Calculated properties

Calculations on wurtzite indium(III) arsenide (P6_3mc) with r²SCAN yield a calculated band gap of 0.00 eV. In experiments on InAs (wurtzite, P63mc), the band gap is 0.44 eV (nanostructure, 300 K, polarized photocurrent spectroscopy).
With HSE, we obtain for WCrS2Se2 (P3m1) (-3% biaxial strain in the (0001) plane) a calculated band gap of 1.03 eV.
With revTPSS, we obtain for NiAs-type PtBi (P63/mmc) a calculated band gap of 0.00 eV. Experiment gives it a band gap of 0 eV (B8_1, a metal, no gap).
With rev-vdW-DF2, we obtain for In3AlN4 (Pm) a calculated band gap of 0.37 eV.
Calculations on Ba3SnTi2O9 (P4/mmm) with PBE0 yield a calculated band gap of 3.87 eV.
Calculations on Sr3Nb2S7 (C2/m) with GGA-PBE yield a calculated band gap of 0.00 eV.
With r²SCAN, we obtain for rock-salt silver(I) bromide (Fm-3m) a calculated band gap of 1.25 eV. Experimentally, AgBr (Fm-3m) has a band gap of 2.6 eV.
Calculations on Sb2SSeTe (R3m) with GW (G0W0@PBE) yield a calculated band gap of 0.63 eV.
With PBE0@PBE, we obtain for a two-dimensional crystal of Al2InGaTeSe3 (+2% biaxial strain in its plane) a calculated band gap of 3.19 eV.
Calculations on cubic gallium(III) arsenide with GGA-PBEsol yield a calculated band gap of 0.43 eV. In the lab, it shows a band gap of 1.43 eV (sphalerite, at Γ).
With GGA-PBEsol, we obtain for B2 NiAl (Pm-3m) (-1.6% biaxial strain in the (111) plane) a calculated band gap of 0.00 eV. Experiment gives unstrained NiAl (CsCl structure, Pm-3m) a band gap of 0 eV (metallic, no gap).
With PBE0@PBE, we obtain for ordered Sn0.25Si0.75 (Pmn2_1) a calculated band gap of 1.37 eV.
Calculations on zinc-blende ZnS (F-43m) with HSE yield a calculated band gap of 3.31 eV. In the lab, it shows a band gap of 3.68 eV (zinc blende, direct, bulk).
With DFT-LDA, we obtain for ordered HgCl0.5I0.5 (I4mm) a calculated band gap of 1.22 eV.
Calculations on Ge7Si5 (Cm) with HSE yield a calculated band gap of 1.01 eV.
With GW (G0W0@PBE), we obtain for cubic zinc(II) selenide a calculated band gap of 2.39 eV. Experiment gives it a band gap of 2.7 eV (p-type).